DFT results

formula; space group; system; experiment; functional; remark; volume per atom [Å³ per atom]
CoPt; Pmma; under 20 GPa pressure; CoPt (P4/mmm) at ambient pressure: volume 13.34 Å³/atom (diffraction); PET-OMat-S (machine-learned potential); -; 12.2
Ac2SeTeBr2; P-3m1; -; -; r2SCAN+rVV10; -; 31.5
FeCo2Rh; Pmm2; -; -; DFT (PBEsol); not the ground state; 11.5
Ni2CoTaO6; R3; -; -; PET-OMat-S (machine-learned potential); -; 10.6
Ga4NP2As; Cm; +1.5% strain applied along the [001] axis; -; PET-OMat-S (machine-learned potential); -; 19.0
body-centered cubic V; -; -; volume 13.88 Å³/atom (diffraction); DFT-LDA; -; 12.6
CB4Cl6O; R3m; under 1 GPa pressure; CB4Cl6O (R3m) at ambient pressure: volume 22.69 Å³/atom (292 K, diffraction); MACE-MPA-0+D3(BJ) (machine-learned potential); -; 20.4
ZrNbMn2; P4/mmm; -; -; SevenNet-0 (machine-learned potential); -; 15.2
BaZrO3; I4/mcm; -; BaZrO3 (Pm-3m): volume 14.73 Å³/atom (diffraction); DFT (r2SCAN); -; 14.9
Tl4MoS4; P-43m; -; -; AM05; -; 28.3
1T-HfSe2; P-3m1; -1.5% strain applied along the [0001] axis; -; vdW-DF2; -; 27.7
Hf2Ga2C; R-3m; -; -; DFT (PBEsol); -; 17.0
B2 RhIn; -; +3% (001) biaxial strain; unstrained RhIn (Pm-3m): volume 16.32 Å³/atom (diffraction); DFT (PBEsol); -; 16.6
PbSnZnS3; I4mm; -; -; r2SCAN+SOC; -; 23.8
WTa6; I4/mmm; -; -; EAM (force field); -; 17.6
Mg4SiGe3P2As6; P1; -; -; PET-OMat-S (machine-learned potential); -; 24.4